First-principles data

| compound | symmetry | theory | mean atomic volume [A^3/atom] | expt. |
|---|---|---|---|---|
| NbCo2Ir | Ama2, #40 | DFT (r2SCAN) | 13 | - |
| Li3LaSm2Se6 | C2/m, #12 | DFT (r2SCAN) | 25 | - |
| Mg6RuZn12 | R-3, #148 | DFT (r2SCAN) | 16 | - |
| Na4Zr3S8 | R-3m, #166 | DFT (r2SCAN) | 24 | - |
| C18H18N8Pd | P-1, #2 | r2SCAN+rVV10 | 9 | volume 9.71 Å³/atom (293 K, diffraction) |
| Sr2Pt4Sn3Bi | P-4m2, #115 | DFT (r2SCAN) | 24 | - |
| TaOBrCl2 | C2/m, #12 | r2SCAN+rVV10 | 24 | - |
| NaPu4O12 | P-1, #2 | r2SCAN+U | 16 | - |